DFT results

Within r2SCAN, HfLiS2 (R3m) is found to have a ΔE_f of -1.7 eV per atom.
Within DD-RSH-CAM, GaAl3N4 (Pm) is found to have a calculated electronic band gap from the dielectric-dependent range-separated hybrid DD-RSH-CAM of 5.72 eV. As measured, Al0.75Ga0.25N (alloy, wurtzite, P63mc) has a band gap of 5.25 eV (film, 300 K, deep-UV photoluminescence).
Within r2SCAN+U, 3R-CuO2Rh (face: (0 0 1)) is found to have an area-averaged γ of the equilibrium crystal shape (ECS) of 1.32 J/m^2, a relative area of the most exposed facet family in the Wulff construction of 74 %, an equilibrium morphology flatness of 1, an equilibrium crystal shape (ECS) elongation of 1.4, an ECS sphericity of 0.88 and a formation energy at a particle size of 5 nm of -0.749 eV per atom.
Within r2SCAN, a nitrogen interstitial (N_i) in AgIn8La2 (P4/mmm) is found to have an E_b of one added N atom of -0.26 eV, a volume occupied by a single inserted N atom of 7.5 Å^3 and a Δμ_tot of the cell upon incorporation of a single N atom of 0.00 μB.
Within r2SCAN, the NTi3Zn2(221) surface (P4132) is found to have a r2SCAN molecular adsorption energy of H2 of -0.36 eV.
Within r2SCAN, LuBi7V24O72 (C2) is found to have a ΔE_f of -2.3 eV per atom.
La5Sn3 (P63/mcm) was studied in r2SCAN+rVV10, where its cell volume per atom equals 34 A^3/atom.
Within r2SCAN, the BiLa3O6(0001) surface (R-3) is found to have a valence band maximum below the vacuum level of 4.0 eV.
Within HSE06, as a correction to r2SCAN, the CaO8V2Zr(100) surface (I-4m2) is found to have an EA (HSE06) of 4.66 eV and an ionization potential from the HSE06 hybrid functional of 8.64 eV.
The (01-12) surface of Zn2Al3CrO8 (R-3m) was studied in r2SCAN, where its surface energy γ equals 1.6 J/m^2.
Within r2SCAN, the Au5Pd7(010) surface (C2/m) is found to have a work function of 5.2 eV.
Ag2CdSe2SiTe2 (C2) was studied in r2SCAN+rVV10, where its cell volume per atom equals 28 A^3/atom.